| crystal | symmetry | system | lab value | functional | result |
|---|---|---|---|---|---|
| K2AuAs | Cmcm | - | - | RS-DDH | calculated smallest direct gap 1.869 eV |
| AuF | I4$_{1}$/amd, #141 | - | - | GLLB-SC | calculated smallest direct gap 1.236 eV |
| K₄SeSO₆ | P3m1, No. 156 | - | - | HSE06 | calculated smallest direct gap 5.854 eV |
| GeSi$_{5}$C$_{6}$ | P-4m2, #115 | - | - | M11 | calculated smallest direct gap 7.048 eV |
| AlAgSe$_{2}$ | P3m1, #156 | uniaxially strained by +0.75% along [1-100] | unstrained AlAgSe2 (I-42d): band gap 2.55 eV | PBE0 | calculated smallest direct gap 2.689 eV; energy relative to the unstrained cell 0.289 meV/atom; uniaxial stress, positive in tension 0.574 GPa |
| K4H2ClBr | P2/m | - | - | GW (G0W0@r2SCAN) | calculated smallest direct gap 6.461 eV |
| zinc-blende ZnS | F-43m | -1% biaxial strain in the (110) plane | unstrained ZnS (β, F-43m): band gap 3.6 eV (0 K) | evGW0@r2SCAN | calculated smallest direct gap 3.765 eV |
| LaGe$_{2}$TaO$_{8}$ | I-4, #82 | - | - | HSE06 | calculated smallest direct gap 5.120 eV; hole mass (harmonic mean over directions) 1.341 m_e |
| solid hydrogen peroxide (HO) | P41212 | at 8 GPa | - | DD-RSH-CAM | calculated smallest direct gap 10.90 eV |
| BiIrHf | F-43m, #216 | at the lattice parameters of HfCoBi | - | HSE06 | calculated smallest direct gap 1.315 eV |
| Hf$_{2}$N$_{2}$Se | P6$_{3}$/mmc, #194 | - | - | LDA | calculated smallest direct gap 1.729 eV |
| Al$_{3}$InP$_{3}$As | P3m1, #156 | - | - | PBEsol | calculated smallest direct gap 1.529 eV |
| monoclinic NO2 | P21/c | at 2 GPa | - | HSE06+D3 | calculated smallest direct gap 4.315 eV |
| cassiterite (SnO$_{2}$) | - | uniaxially strained by +3.6% along [001] | unstrained SnO2 (rutile, P42/mnm): band gap 3.8 eV (powder, UV-vis-NIR diffuse reflectance) | PBEsol | calculated smallest direct gap 0.597 eV |
| Ba2SrV2O8 | R-3m | - | - | DD-RSH-CAM | calculated smallest direct gap 7.504 eV |
| GaGeAs | R-3m, #166 | - | - | HSE06 | calculated smallest direct gap 0.716 eV |